[MACE-MPA-0 (machine-learned potential)] silver chromite (AgCrO2) [C2/m, #12], biaxially strained by -1% in the (100) plane: cell volume per atom = 13 Å^3/atom [expt.: unstrained AgCrO2 (R-3m): volume 11.90 Å³/atom (diffraction)]
[PBE+SOC] YLuAl2O6 [I-42m], at 20 GPa: cell volume per atom = 9 Å^3/atom
[LAK] BiNaO2 [R-3m, #166]: calculated energy band gap = 1.5 eV
[DFT-PBEsol] Ba3GeS4 [Pm-3m]: E_form = -1.5 eV per atom
[PET-OMat-S (machine-learned potential)] YAl2Si2 [P-3m1], -1.2% uniaxial strain along [1-100]: strain energy Es = 0.830 meV atom⁻¹, uniaxial stress σ (positive in tension) = -1.118 GPa
[DFT-PBE] ZrTi3Si4 [Pmm2] (remark: doubtful: it includes the strain energy of another functional's geometry): E_form = -0.5 eV per atom
[DFT-PBE] AlGaN2 [P3m1, #156], (0001)-plane biaxial strain: +3.6%, cell clamped out of plane: calculated energy band gap = 2.0 eV
[DFT-PBEsol] Cs2CdSeSO6 [R3m], at 3 GPa: cell volume per atom = 17 Å^3/atom